Computed values

[PBEsol] monoclinic ordered Sn0.25Si0.75 (space group Pm, No. 6), with the lattice vectors of GeSi3 (remark: without LO-TO splitting): top optical phonon = 551 cm⁻¹
[PBE+D3(BJ)] orthorhombic As2B4NP (space group Pmm2, No. 25) (remark: without LO-TO splitting): top optical phonon = 1108 cm⁻¹
[CHGNet 0.3.0+D3(BJ) (machine-learned potential)] trigonal ZrS2 (zirconium sulfide) (space group P-3m1, No. 164) (remark: without LO-TO splitting): top optical phonon = 313 cm⁻¹ [experiment: highest zone-centre phonon 335 cm⁻¹ (Raman at room temperature)]
[r2SCAN] wurtzite MgO (space group P6_3mc, No. 186), with the lattice vectors of ZnO (remark: without LO-TO splitting): top optical phonon = 551 cm⁻¹ [experiment: unstrained MgO (rocksalt, Fm-3m): highest zone-centre phonon 396.5 cm⁻¹ (single crystal, 295 K, infrared reflectance)]